Computed values

KBe$_6$I$_{13}$(3$\bar{1}$$\bar{2}$1) in R$\bar{3}$ / r2SCAN+rVV10 / surface energy 0.24 J m-2
KAl$_{11}$O$_{16}$F$_2$ in R$\bar{3}$m / DFT (r2SCAN) / density 3.26 g/cm³ / cohesion energy 6.21 eV atom⁻¹
BeAlPTe in R3m / DFT (r2SCAN) / density 3.74 g/cm³ / formation energy ΔE$_{cp}$ relative to the most competing phases 21 meV per atom / cohesion energy 3.85 eV atom⁻¹
Tl$_2$MgO$_4$ in Fd$\bar{3}$m / hybrid DFT (HSE06) / theoretical smallest valence-to-conduction band separation at the same k-point 1.70 eV
DyGeSe$_3$(0001) in R$\bar{3}$ / r2SCAN+rVV10 / surface energy 0.14 J m-2
RbAl3Sb2Te2 in I-4m2 / hybrid DFT (HSE06) / theoretical bandgap 1.84 eV
monoclinic NaSc6HfTa2C6F6 in #12 / DFT (r2SCAN) / rigidity modulus 58 GPa / E 140 GPa
AgZn$_3$ScO$_5$ in R3m / DFT (r2SCAN) / ΔE$_f$ -1.98 eV atom⁻¹
Y$_3$Pd$_{20}$Si$_6$ in Fm$\bar{3}$m / DFT (r2SCAN) / rigidity modulus 49 GPa / E 133 GPa
K$_2$Mo$_3$Te$_4$ in Pm$\bar{3}$m / hybrid DFT (HSE06) / theoretical smallest valence-to-conduction band separation at the same k-point 1.24 eV / theoretical band gap with SOC 1.01 eV
Li$_8$Sr$_3$Ca$_3$CuP$_3$N$_{12}$ in P2$_1$ / an estimate of Ce³⁺'s light (r2SCAN+U ΔSCF and a learned potential's force constants, scaled to measurement) / est. Ce(III) 5d-to-4f transition energy in emission 1.16 eV
PaCo$_2$Si$_2$ in I4/mmm / DFT (r2SCAN) / maximum on-site magnetic moment 0.93 μ_B / magnetization 0.18 T / spin polarization ratio at the Fermi energy (absolute value) 25 % / min(E$_{non}$-FM) − E$_{FM}$ 28 meV per magnetic atom
La2Ti2O7 in P21 / r2SCAN+U / bulk modulus 150 GPa
HgZn2Be2Te5 in I-4m2, interstitial H / r2SCAN+rVV10, against HSE06's band edges / donor level below the CBM 1.39 eV / acceptor level above the VBM 0.60 eV / depth of the deepest CTL from the closest band edge 0.60 eV / E$_f$(H_i⁺, E$_F$ = E$_{VBM}$) 1.21 eV
Sr3SiO5 in P4/ncc / DFT (r2SCAN) / density 4.72 g/cm³ / formation energy ΔE$_{cp}$ relative to the most competing phases 6 meV per atom / cohesion energy 5.91 eV atom⁻¹
NiFeTi2O6 in P-1 / r2SCAN+U / bulk modulus 190 GPa
NaAg$_3$Ta$_4$O$_{12}$ in R3c / DFT (r2SCAN) / volume 12.1 Å^3/atom
LiSn$_2$Te$_3$(101) in Immm / r2SCAN+rVV10 / E$_{vac}$ − E$_F$ 4.80 eV
KTh$_2$Te$_3$(01$\bar{1}$2) in P$\bar{3}$m1 / DFT (r2SCAN) / surface energy 0.39 J m-2
CsHf$_{12}$Te$_4$Se$_4$(001) in P4mm / r2SCAN+rVV10 / surface energy 0.21 J m-2
MgBeAl$_4$Si$_2$N$_8$ in Pm / DFT (r2SCAN) / rigidity modulus 132 GPa / E 326 GPa
Ba$_2$BeAlO$_3$N in C2/m / hybrid DFT (HSE06) / theoretical bandgap 3.48 eV
CaMg$_5$Ni$_2$O$_8$ in I4/mmm / r2SCAN+U+rVV10 / bulk modulus 168 GPa
Bi2Si4O11 in P2/c / DFT (r2SCAN) / net spin moment 0.00 μ_B/atom
Cu(HSO$_4$)$_2$ in P2$_1$/c / r2SCAN+U+rVV10 / bulk modulus 31 GPa
Mn$_{15}$Co$_{21}$Zn$_2$ in P$\bar{1}$ / DFT (r2SCAN) / net spin moment 2.12 μ_B/atom
ZnSn$_3$O$_7$ in P6$_3$ / hybrid DFT (HSE06) / theoretical bandgap 2.94 eV
ordered MoSe$_{0.5}$S$_{1.5}$ in P3m1 / hybrid DFT (HSE06) / theoretical bandgap 1.17 eV; vs lab value: MoSe0.5S1.5 (alloy, P63/mmc): optical gap 1.79 eV (1 layer, photoluminescence)
GeSi7 in P-43m / hybrid DFT (HSE06) / theoretical bandgap 0.96 eV
Bi$_8$Ge$_3$O$_{18}$ in Cc / hybrid DFT (HSE06) / theoretical smallest valence-to-conduction band separation at the same k-point 3.19 eV
MgSi$_2$C$_2$ in R$\bar{3}$m / DFT (r2SCAN) / ΔE$_f$ -0.15 eV atom⁻¹
KTaO$_2$ in P6$_3$/mmc / DFT (r2SCAN) / net spin moment 0.00 μ_B/atom